First-principles data

With GFN1-xTB (tight binding), we obtain for GeSi3C4 in P3m1 (+1.5% biaxial strain in the (0001) plane) a calculated band gap of 2.65 eV. Calculations on Zn3Cd2S3Se2 in R3m (under uniaxial strain of +3% in the [0001] direction) with r2SCAN yield a calculated band gap of 1.56 eV. With LDA, we obtain for Ta2LiO5 in Cmcm a calculated band gap of 0.00 eV. Calculations on ScYSi2O7 in C2 ((001) biaxial strain, ε∥ = +3.6%, ε⊥ = 0) with r2SCAN+D3(BJ)-ATM yield a calculated band gap of 4.77 eV. Calculations on a sheet of PbS with HSE06@PBE yield a calculated band gap of 2.10 eV. With r2SCAN+rVV10, we obtain for HfCuBaO4 in I4mm (at p = 8 GPa) a calculated band gap of 0.00 eV. Calculations on WTaHf in Imma with r2SCAN yield a calculated band gap of 0.00 eV. Calculations on Cr2Se3 (chromium sesquiselenide) in R-3 with AM05 yield a calculated band gap of 0.00 eV. Calculations on Ga2SeS in P-6m2 with PBE+D3(BJ) yield a calculated band gap of 0.99 eV. With PBEsol, we obtain for HfTaMoSi6 in P2 (+3.6% biaxial strain in the (100) plane, other dimensions held) a calculated band gap of 0.00 eV. Calculations on cubic CaTiO3 in Pm-3m with HSE06 yield a calculated band gap of 3.38 eV. As measured, CaTiO3 (Pnma) has a band gap of 3.2 eV (powder, 295 K, UV-vis absorption). Calculations on Al4GaHgSe8 in F-43m with r2SCAN yield a calculated band gap of 0.00 eV. With HSE06@PBE, we obtain for Cd3F2Br2Cl2 in Fmmm (under uniaxial strain of -1% in the [010] direction) a calculated band gap of 3.59 eV. With HSE06@PBE, we obtain for MgCN2 (magnesium carbodiimide) in R-3m a calculated band gap of 5.11 eV. With LDA, we obtain for Sb4P3Cl3 in Cm a calculated band gap of 0.00 eV. With PBE0, we obtain for wurtzite beryllium selenide a calculated band gap of 4.92 eV. In the lab, BeSe (F-43m) shows a band gap of 4.2 eV. With HSE06@PBE, we obtain for PbSnCs2Cl3Br3 in Pm (at p = 1.5 GPa) a calculated band gap of 1.72 eV. Calculations on rutile-type silicon(IV) oxide with WC yield a calculated band gap of 5.37 eV. In the lab, SiO2 (P42/mnm) shows an optical gap of 8.75 eV (single crystal, 290 K, optical absorption threshold). Calculations on anatase titanium(IV) oxide (at p = 6 GPa) with HSE06 yield a calculated band gap of 3.52 eV. Experiment gives TiO2 (anatase, I41/amd) at ambient pressure a band gap of 3.23 eV. With PBE, we obtain for smithsonite (zinc(II) carbonate) in R-3c (+1.5% (10-10) biaxial strain) a calculated band gap of 3.45 eV. Calculations on MoW2Si6 in C222 (+2.4% (100) biaxial strain) with HSE06 yield a calculated band gap of 0.35 eV. With r2SCAN, we obtain for Rb3BrI2 in P4/mmm (at the lattice parameters of Cs3BrI2) a calculated band gap of 3.90 eV. Calculations on Al2O3 (aluminum(III) oxide) in R3m ((0001) biaxial strain, ε∥ = +1.5%, ε⊥ = 0) with PBEsol yield a calculated band gap of 3.76 eV. In the lab, unstrained Al2O3 (phase not stated) shows a band gap of 9.0 eV. Calculations on BAlAsSb in R3m with HSE06 yield a calculated band gap of 0.00 eV.